Q: What does HSE06@PBE give for a Ga2AlAs2Sb(100) slab [Pmn21, #31] (8.2 Å film)?
A: The ionization energy is 5.26 eV.

Task: estimate the DFT (LDA) result for the (11-20) surface of Sn4GeSeTe4 [R3m] (6.6 Å film).
Answer: ionization energy 4.94 eV

Task: estimate the BLYP result for the (001) surface of Sc2GaN3 [I4/mmm] (6.6 Å film).
Answer: ionization energy 3.19 eV

Task: estimate the DFT-PBE result for an ordered Ge0.5Si0.5O2(110) slab [C2221, #20] (5.1 Å film).
Answer: ionization energy 8.43 eV

Q: What does DFT (LDA) give for a wurtzite ZnO(10-10) slab [P63mc, #186] (8.5 Å film)?
A: The ionization energy is 6.24 eV.
Experimentally, the (10-10) surface of ZnO (P63mc) has an ionisation energy of 8 eV ((10-10) face).

Task: estimate the DFT (r2SCAN) result for the (110) surface of antifluorite Na2Se [Fm-3m] (19.3 Å film).
Answer: ionization energy 4.80 eV

Task: estimate the DFT-PBE result for an ordered InAs0.6Sb0.4(100) slab [Imm2, #44] (4.5 Å film).
Answer: ionization energy 4.97 eV

Task: estimate the DFT-PBE result for an ordered CdS0.25Se0.75(010) slab [Cm, #8] (6.5 Å film).
Answer: ionization energy 5.88 eV

Task: estimate the DFT (LDA) result for a nanosheet of ordered In0.5Ga0.5S [R3m, #160] (4 layers) (remark: doubtful).
Answer: ionization energy 6.27 eV

Task: estimate the DFT-PBE result for an ordered Ga0.5Al0.5P(11-20) slab [P3m1, #156] (7.8 Å film).
Answer: ionization energy 5.69 eV

Q: What does PBE0@PBE give for the (010) surface of Cd2ZnSeTe2 [Imm2] (6.5 Å film)?
A: The ionization energy is 5.94 eV.

Task: estimate the RPBE result for a zincblende HgSe(110) slab (8.9 Å film).
Answer: ionization energy 5.25 eV
Measurements on HgSe (F-43m) find an ionisation energy of 5.8 eV (photoelectric threshold).